{"formula": "β-silicon nitride", "case": "under biaxial strain of +1.6% in the (11-20) plane, other dimensions fixed", "xc": "PBEsol", "remark": "without LO-TO splitting", "highest Γ-point phonon frequency [cm^-1]": 1002, "observed": "unstrained Si3N4 (P63/m): highest zone-centre phonon 1047 cm⁻¹ (Raman)"}
{"formula": "SnSi2Ge3", "sg": "I-4m2", "case": "+1.5% biaxial strain in the (001) plane", "xc": "LDA", "E_strained − E_unstrained [meV atom⁻¹]": 4.020, "⟨σ∥⟩ (tension positive) [GPa]": 1.838}
{"formula": "Ba2HfMnO6", "sg": "P4/mmm", "xc": "PBE+U", "largest single-site spin moment (m_max) [Bohr magnetons]": 3.560}
{"formula": "ordered MoS0.25Se0.25Te1.5", "sg": "No. 6", "case": "[010] axis strained by +1%, remaining dimensions unchanged", "xc": "HSE06@PBE", "computed minimum direct energy gap [eV]": 1.108}
{"formula": "ZrSSe", "case": "sheet", "xc": "PET-MAD-S 1.6 (machine-learned potential)", "enthalpy of formation [eV per atom]": -1.68}
{"formula": "L12 PtFe3", "sg": "Pm-3m", "xc": "EAM (force field)", "bulk elastic modulus [GPa]": 159}
{"formula": "ordered Mg0.5Zn0.5O", "sg": "No. 31", "case": "under biaxial strain of +1.6% in the (001) plane, other dimensions fixed", "xc": "PBE", "remark": "without LO-TO splitting", "highest Γ-point phonon frequency [cm^-1]": 509}
{"formula": "B3P2N", "sg": "No. 36", "xc": "HSE06", "computed energy gap [eV]": 1.58}